DFT results

According to DFT (LDA), CaTaNb2O6 [#38] has an electronic DOS in a window of about ±0.2 eV centered on the Fermi energy of 0.298 states/eV per atom.

According to PET-OMAD-S (machine-learned potential), Ta2SiGe [Pmm2] has a compression modulus of 177 GPa.

According to DFT-r2SCAN, Al2SiO5 [#15] has an energy difference ΔE with respect to the Pnnm phase of 81.41 meV atom⁻¹.

According to HSE06@PBE, pyrite-type RuS2 has a calculated direct band gap of 2.134 eV. In experiments on it, the smallest direct gap is 1.85 eV.

According to DFT-PBEsol, NbZrMo2Si8 [#38] has a V/N of 15 Å^3/atom.

At the rSCAN level, TiRuTe [#216] (+4.5% biaxial strain in the (111) plane) shows a V/N of 20 Å^3/atom.

At the DFT-PBE level, Hf2Nb3 [#69] (+1.5% biaxial strain in the (100) plane) shows a calculated electronic band gap of 0.0 eV.

According to DFT-r2SCAN, cubic V3Si (on the lattice of V3Ge) has a lowest zone-centre optic mode frequency (negative when imaginary) of 85.80 cm⁻¹.

At the DFT-PBEsol level, Y3ScO6 [#156] shows a formation enthalpy of -3.6 eV atom⁻¹.

According to DFT-PBEsol, CuIn5Se8 [#111] (+2% biaxial strain in the (001) plane) has an a-axis length of 5.867 angstrom, a c-axis length of 11.18 angstrom, a volumetric mass density of 5.477 g/cm3, a mean nearest-neighbour (NN) spacing of 2.530 angstrom, a shortest bond length from Cu to its first coordination sphere of 2.416 angstrom and a largest Cu–ligand distance in the first coordination shell of 2.416 angstrom.

At the DFT-PBEsol level, NaFeMnO4 [#74] (+0.75% uniaxial strain along [001]) shows a net spin moment of 0.3 μB/atom.

According to MEAM (force field), Fe [#139] (remark: doubtful) has a V/N of 12 Å^3/atom. Experiment gives Fe (Im-3m) a volume of 11.73 Å³/atom (diffraction).